NaMnNiF6 [C2/c] | PBE+U | atomic volume: 12.1 Å³/atom
lithium iron arsenide [P4/nmm] | PBEsol | atomic volume: 14.2 Å³/atom; vs measured: volume = 14.94 Å³/atom (100 K, diffraction)
NiK2As2 [Cmcm] | PET-OMat-S+D3(BJ) (machine-learned potential) | atomic volume: 25.0 Å³/atom; vs measured: volume = 26.32 Å³/atom (diffraction)
Mg2FeVO6 [P4/mmm] | PBEsol | atomic volume: 10.1 Å³/atom
MoOS [F-43m] | PBE | atomic volume: 14.1 Å³/atom
BiFeMn [P-62m] | PET-OMat-S (machine-learned potential) | atomic volume: 17.9 Å³/atom
Al2YScO6 [P-3m1], at 2.5 GPa | LDA | atomic volume: 10.5 Å³/atom
W2Se3Te [P-3m1], P-3m1 order with 20% unlike pairs | PBE+D3(BJ) | atomic volume: 20.9 Å³/atom
Ga2RbCsBrCl5 [Imm2] | MACE-MPA-0 (machine-learned potential) (remark: doubtful: it relaxed to a cell whose proportions differ from the given one's by over 8%) | atomic volume: 33.4 Å³/atom
rock-salt InAs [Fm-3m], +0.8% biaxial strain in the (111) plane | SevenNet-l3i5 (machine-learned potential) | atomic volume: 24.0 Å³/atom; vs measured: unstrained InAs (F-43m): volume = 27.79 Å³/atom (diffraction)
Mg3P2 [Pn-3m] | PBE | atomic volume: 21.9 Å³/atom; vs measured: volume = 20.75 Å³/atom (diffraction)
Ti3Mn3InSb [Amm2], +2.4% biaxial strain in the (001) plane | PBEsol (remark: doubtful) | atomic volume: 15.9 Å³/atom
Ni2CoFe [I-4m2] | PBE | atomic volume: 11.1 Å³/atom
GaAlP2 [F-43m] | PET-OMAD-S (machine-learned potential) | atomic volume: 20.3 Å³/atom
NiFe2 [Fm-3m] | RPBE | atomic volume: 14.2 Å³/atom
Nb5C2N3 [R-3m] | r2SCAN | atomic volume: 11.0 Å³/atom
CGSe [P63/mmc], -3% biaxial strain in the (0001) plane | PBEsol | atomic volume: 21.4 Å³/atom; vs measured: unstrained CuGaSe2 (I-42d): volume = 21.76 Å³/atom (293 K, diffraction)
Pt5Er [P6/mmm], -0.8% uniaxial strain along [11-20] | PBEsol | atomic volume: 17.7 Å³/atom
CrTiNbN3 [P-3m1], P-3m1 order with 33% unlike pairs | PET-OMat-S (machine-learned potential) | atomic volume: 9.8 Å³/atom
SiGe [Pmma], -1.6% uniaxial strain along [001] | GFN1-xTB (tight binding) | atomic volume: 23.0 Å³/atom
GaInP2 [P3m1] | PET-MAD-S 1.6 (machine-learned potential) | atomic volume: 23.0 Å³/atom
Pb8S7Se [P2/m] | PBEsol | atomic volume: 26.1 Å³/atom
LuYO3 [R32], +2% biaxial strain in the (11-20) plane | SevenNet-0 (machine-learned potential) | atomic volume: 14.6 Å³/atom
MoWS2Te2 [P-6m2], +0.8% biaxial strain in the (0001) plane | rVV10 | atomic volume: 22.5 Å³/atom